First-principles data

[LDA (VWN)] SnLa2CaC (space group No. 123): calculated VBM–CBM gap = 0.00 eV
[vdW-DF-C09] FeSeS (space group No. 31): electron band mass = 1.41 m_e
[Stillinger-Weber (force field)] Cd3Zn4Se7 (space group R3m), -1% biaxial strain in the (0001) plane: lowest zone-centre optic mode frequency (negative when imaginary) = 27.50 cm-1
[r²SCAN] polar orthorhombic HfO2 (space group No. 29), +2% biaxial strain in the (100) plane: a-axis lattice constant = 5.178 Å, unit cell dimension b = 5.131 Å, lattice constant c = 5.161 Å, volumetric mass density = 10.20 g/cm3, average nearest-neighbor distance ⟨d_NN⟩ = 2.083 Å, minimum distance from Hf to its nearest neighbors = 2.055 Å; vs experiment: unstrained HfO2 (phase not stated): density 10.2 g/cm³
[SevenNet-0 (machine-learned potential)] Sr3AsBi (space group No. 59): incompressibility = 28 GPa
[r²SCAN] Al2GaInP4 (space group No. 38): volume per atom = 21.6 A^3/atom
[TM] Au2YGe2 (space group No. 139): volume per atom = 19.3 A^3/atom
[rev-vdW-DF2] CdKCl2Br (space group No. 123): calculated VBM–CBM gap = 1.37 eV
[PET-OMAD-S (machine-learned potential)] TiScP2 (space group No. 141): elastic modulus C44 = 42.01 GPa, Poisson's ratio (Hill) = 0.254, speed of sound (longitudinal, polycrystalline) = 7.242 km s⁻¹, speed of sound (shear waves, polycrystal) = 4.160 km s⁻¹, Debye temperature (elastic) = 542.6 K
[HSEsol] MoTiN2 (space group No. 141), on the lattice of TiNbN2: calculated VBM–CBM gap = 0.00 eV
[GAM] TaBaO3 (space group No. 221): volume per atom = 14.2 A^3/atom
[PET-OMAD-S (machine-learned potential)] MgNi3Sc4 (space group Im-3m): volume per atom = 16.6 A^3/atom
[LDA] PtSnS2Se2 (space group No. 187): average DOS within approximately ±0.2 eV of the Fermi level = 0.475 states/eV per atom
[r²SCAN] ordered In0.5Ga0.5Bi (space group No. 156) (remark: doubtful; metallic, and in good metals electrons carry most of the heat; the lattice part leaves out scattering by electrons, so may be too high): average lattice thermal conductivity at 300 K = 4.685 W/m·K, phonon thermal conductivity κ_ph in the plane normal to c at 300 K = 4.687 W/m·K, isotropic average of the lattice thermal conductivity tensor at 300 K in the absence of isotopic disorder = 4.698 W/m·K
[WC] ordered Mg0.25Cd0.75Te (space group No. 25), +1.2% shear strain between [001] and [010]: E(ε) − E(0) = 0.267 meV per atom, shearing stress = 0.208 GPa
[SOGGA] HgMg4SSe4 (space group R3m): volume per atom = 25.8 A^3/atom
[r²SCAN] Al2MgO4 (space group No. 74) (remark: without LO-TO splitting): highest-frequency Γ mode without LO–TO splitting = 773 cm-1; vs experiment: Al2MgO4 (cubic spinel, Fd-3m): highest zone-centre phonon 768 cm⁻¹ (single crystal, confocal Raman)
[PBEsol] SnPb3Se3Te (space group No. 160), -3% biaxial strain in the (0001) plane: E(ε) − E(0) = 11.34 meV per atom, mean biaxial stress (tension positive) = -2.119 GPa
[PBEsol] YGa4N5 (space group I4/m): lowest zone-centre optic mode frequency (negative when imaginary) = -248.7 cm-1, orientationally averaged electronic relative permittivity ε_r,∞ = 9.208, static refractive index n(0) averaged over directions = 3.034, optical birefringence (extraordinary minus ordinary) = -0.038
[LDA] K2InH5 (space group P4/mmm): lowest zone-centre optic mode frequency (negative when imaginary) = 70.79 cm-1
[rVV10] Ga3AuMg3Ge2 (space group No. 189): volume per atom = 19.7 A^3/atom
[r²SCAN] Pt3Ge2 (space group No. 164), on the lattice of Rh3Ge2: average DOS within approximately ±0.2 eV of the Fermi level = 0.595 states/eV per atom, isotropically averaged Drude plasma energy = 6.198 eV, intraband plasma energy for polarisation parallel to the basal plane = 6.221 eV, intraband plasma energy for polarisation parallel to the c axis = 6.153 eV, product of resistivity and electron mean free path, averaged over directions = 8.302 10⁻¹⁶ Ω m², basal-plane ρλ = 8.199 10⁻¹⁶ Ω m²
[r2SCAN+SOC] Al3BN2P2 (space group No. 156): volume per atom = 13.1 A^3/atom
[PBEsol+SOC] Zn2MgS3 (space group No. 156): calculated VBM–CBM gap = 2.19 eV
[PBEsol] SbNO (space group No. 24): volume per atom = 20.0 A^3/atom
[r²SCAN] NbTaGa2Ba2O10 (space group No. 2), -1.2% biaxial strain in the (001) plane: a-axis lattice constant = 5.762 Å, unit cell dimension b = 5.865 Å, lattice constant c = 7.544 Å, volumetric mass density = 6.276 g/cm3, average nearest-neighbor distance ⟨d_NN⟩ = 1.975 Å, minimum distance from Nb to its nearest neighbors = 1.960 Å
[PBEsol] HgSn3Pb2Te6 (space group No. 8): average DOS within approximately ±0.4 eV of the Fermi level = 0.305 states/eV per atom, G_Hill = 19.02 GPa, VRH Young's modulus = 50.23 GPa, Poisson's ratio (Hill) = 0.320, speed of sound (longitudinal, polycrystalline) = 3.053 km s⁻¹, speed of sound (shear waves, polycrystal) = 1.570 km s⁻¹
[HISS+SOC] Nb2BaO6 (space group No. 12), -0.8% uniaxial strain along [001] (remark: without LO-TO splitting): highest-frequency Γ mode without LO–TO splitting = 903 cm-1
[r²SCAN] ZnMoNbTi (space group No. 99), -1% uniaxial strain along [001]: a-axis lattice constant = 3.268 Å, lattice constant c = 5.965 Å, volumetric mass density = 7.872 g/cm3, average nearest-neighbor distance ⟨d_NN⟩ = 2.731 Å, minimum distance from Mo to its nearest neighbors = 2.727 Å, longest Mo bond length in the first coordination shell = 3.268 Å
[r²SCAN] cubic TaKO3, +1% uniaxial strain along [111]: a-axis lattice constant = 3.996 Å, volumetric mass density = 6.975 g/cm3, average nearest-neighbor distance ⟨d_NN⟩ = 2.161 Å, minimum distance from Ta to its nearest neighbors = 1.998 Å, longest Ta bond length in the first coordination shell = 1.998 Å, mean transverse normal strain = -0.277 %; vs experiment: unstrained TaKO3 (cubic perovskite, Pm-3m): a = 3.99 Å, density 7.012 g/cm³
[PBEsol on HSE06 bands+SOC] zinc-blende CdS (space group F-43m), +1% uniaxial strain along [110]: spherically averaged electron mobility μ_n (300 K) = 412.1 cm² V⁻¹ s⁻¹, μ_e along the stress axis at 300 K = 419.1 cm² V⁻¹ s⁻¹, average μ_e perpendicular to the stress direction at T = 300 K = 408.6 cm² V⁻¹ s⁻¹, direction-averaged hole drift mobility at 300 K = 31.02 cm² V⁻¹ s⁻¹, hole mobility parallel to the applied stress at 300 K = 25.44 cm² V⁻¹ s⁻¹, μ_p (⊥ stress, avg., 300 K) = 33.81 cm² V⁻¹ s⁻¹; vs experiment: unstrained CdS (sphalerite, F-43m): electron mobility 20 cm²/(V s); unstrained CdS (wurtzite, P63mc): hole mobility 50 cm²/(V s) (300 K)
[LDA] HfRbCsCl2I4 (space group No. 8) (remark: doubtful): electron band mass = 0.93 m_e